crystal; space group; system; theory; atomic volume [Å³ per atom]; measured
BaIn3Sb; I4mm; -; HSE06; 32.2; -
BaTiN2; I-42d; at 5 GPa; r2SCAN+SOC; 16.3; -
TiNb2Ga; P42/mmc; -; r2SCAN+D3(BJ)-ATM+SOC; 16.7; -
ordered BaZn2Al0.5Ga0.5Pb; Amm2; -; PBEsol; 24.0; -
TiMoC2; R3m; -; PBEsol; 10.1; -
ordered BeZnTe1.5S0.5; Pm; -; PBEsol; 22.5; -
Ca2AuGa3; Cm; -2.4% uniaxial strain along [001]; PBEsol; 20.3; -
Na4GaCl5; C2/m; -; PBEsol; 22.9; -
ordered Hf0.5Ti0.5Ru; Fm-3m; +1.2% biaxial strain in the (001) plane; r2SCAN; 16.0; -
Ge2BiInTe5; Cm; -; vdW-DF2; 38.1; -
HfSnS4; Pnc2; -; MS-B86bl; 22.5; -
Cr2Mn3Al; P4/mmm; at 5 GPa; r2SCAN; 11.0; -
ilmenite-type zinc tin trioxide; -; -; SevenNet-l3i5 (machine-learned potential); 11.9; -
Ca8N2Bi2TeSe; Amm2; -; HSE06; 26.0; -
PtTeClF; P-1; -; vdW-DF-cx; 20.5; -
SrHOI; P63mc; at 1.5 GPa; r2SCAN+D4; 21.7; -
MgScTiCSn; Pmmm; +0.75% uniaxial strain along [010]; r2SCAN; 16.9; -
LiSrAs; P4/nmm; -; LDA; 22.0; LiSrAs (Pnma): volume 23.13 Å³/atom (295 K, diffraction)
CoIr7; Fm-3m; -; HSE06; 13.9; -
beta-molybdenum monoboride; -; -1.6% biaxial strain in the (001) plane; rev-vdW-DF2; 10.1; unstrained MoB (I41/amd): volume 10.23 Å³/atom (diffraction)
TiNb; Pm-3m; -; PET-OMAD-S (machine-learned potential); 16.8; -
MgHg2STe2; P3m1; -; PET-OMat-S (machine-learned potential); 32.1; -
Ga2Se2Te; I41md; -; PET-OMAD-S (machine-learned potential); 28.2; volume 28.26 Å³/atom (diffraction)
HfIrCu; Cmcm; -; PBEsol; 15.8; -
TiNbGe2Si2; C2; -; r2SCAN+rVV10+SOC; 15.0; -
chalcopyrite copper indium disulfide; I-42d; -3% biaxial strain in the (100) plane; B3LYP; 22.1; unstrained CuInS2 (I-42d): volume 21.22 Å³/atom (diffraction)
InGa6P7; R3m; +1% biaxial strain in the (0001) plane; PBEsol; 21.2; -
A15 V3Ge; -; -0.5% uniaxial strain along [001]; TM; 13.2; unstrained V3Ge (Pm-3n): volume 13.61 Å³/atom (diffraction)
ordered MgS0.25Te0.5Se0.25; Pm; -; TM; 28.3; -
magnesium gallium selenide; P-42m; -; PBEsol; 24.8; -
Ti6PdCd; Pm-3; -; PBEsol; 16.3; -
RbO2Cl; Cmcm; +1% biaxial strain in the (001) plane; PBEsol; 20.2; -